First-principles data

Compound  Space group  Case  Theory  Remark  Result  expt.
Cd3HgZn2Te6  P3m1, trigonal  -  r²SCAN  -  lowest optical phonon at the zone centre (negative if imaginary) 17.09 cm⁻¹  -
Ba3La3AlGa2Si3  C2, monoclinic  -  GGA-PBEsol  -  energy of formation -0.48 eV/atom  -
W2AlGaS8  Cm, monoclinic  -  r²SCAN  doubtful: the gap is so narrow that the bands may be crossed or inverted  calculated smallest direct gap 0.631 eV  -
CdAs2  I4122, tetragonal  under 3 GPa  PET-OMAD-S (machine-learned potential)  -  elastic constant C44 31.91 GPa; Poisson's ratio (Hill average) 0.355  -
Hf2SnS4Se2  P-3m1, trigonal  applied [0001]–[1-100] shear of +1.8%  DD-r2SCANH  -  calculated band gap 1.49 eV  -
beta-SeO2  Pmc21, orthorhombic  ε_biax = +1.6% in the (001) plane  HSE06+D3(BJ)  -  volume 14.3 Å³/atom  unstrained SeO2 (P42/mbc): volume = 14.65 Å³/atom (173 K, diffraction)
Hf3ZrTi2Au3Cu3  Cmm2, orthorhombic  [001] axis strained uniaxially by +1.2%  HISS  -  density of states within about 0.4 eV of the Fermi level 0.407 states/eV per atom; energy relative to the unstrained cell 1.104 meV/atom; uniaxial stress, positive in tension 1.582 GPa  -
Tl3VO4  Imm2, orthorhombic  uniaxially strained by +1.5% along [100], zero transverse strain  GGA-PBEsol  -  calculated band gap 2.35 eV  -
In2O3  Pbcn  +0.75% uniaxial strain along [010]  GGA-PBEsol  -  volume 12.4 Å³/atom  unstrained In2O3 (R-3c): volume = 12.61 Å³/atom (diffraction)
Ca2MgO3  P-3m1, trigonal  -  N12  -  static permittivity 15.3  -
Pb7S2Se2Te3  C2/m  -  PET-OMAD-S (machine-learned potential)  -  bulk modulus 45 GPa  -
Sc2NiGa3  P3m1, trigonal  -  r²SCAN  without LO-TO splitting  top optical phonon 252 cm-1  -
H2HgF4  C2/m, monoclinic  -  QSGW  -  calculated smallest direct gap 7.998 eV  -
ZrSc  Pbcm, orthorhombic  2/2 superlattice  GGA-PBEsol  -  volume 22.9 Å³/atom  -
BeHg4Se5  I-4  -  HSE  -  volume 26.3 Å³/atom  -
Ti2NbSb  Ama2, orthorhombic  -  SevenNet-0 (machine-learned potential)  -  volume 18.2 Å³/atom  -
SnGe2Br6  C2/m  -  rVV10  -  bulk modulus 20 GPa  -
Co2ZnSn  Fm-3m  +0.8% biaxial strain in the (110) plane  HSE  doubtful  volume 15.3 Å³/atom  -
Au2Cu3  I4/mmm, tetragonal  -  WC  -  density of states within about 0.2 eV of the Fermi level 0.297 states/eV per atom  -
RhPdAs  F-43m, cubic  keeping the RhNiAs lattice  AM05  -  density of states within about 0.2 eV of the Fermi level 0.514 states/eV per atom; mean Fermi velocity 4.655 10⁵ m/s  -
Ge3Si11  R3m, rhombohedral  -  r²SCAN  -  volume 20.6 Å³/atom  -
Al2Tl2SSe3  P3m1, trigonal  ε_biax = -3% in the (0001) plane  optPBE-vdW  doubtful: the gap is so narrow that the bands may be crossed or inverted  calculated smallest direct gap 0.893 eV  -
Ba2SmZrO6  C2/m, monoclinic  -  HSE  -  net moment 0.40 μB/atom  -
Mg2PtPd  P4/mmm, tetragonal  -  optB88-vdW  -  energy of formation -0.87 eV/atom  -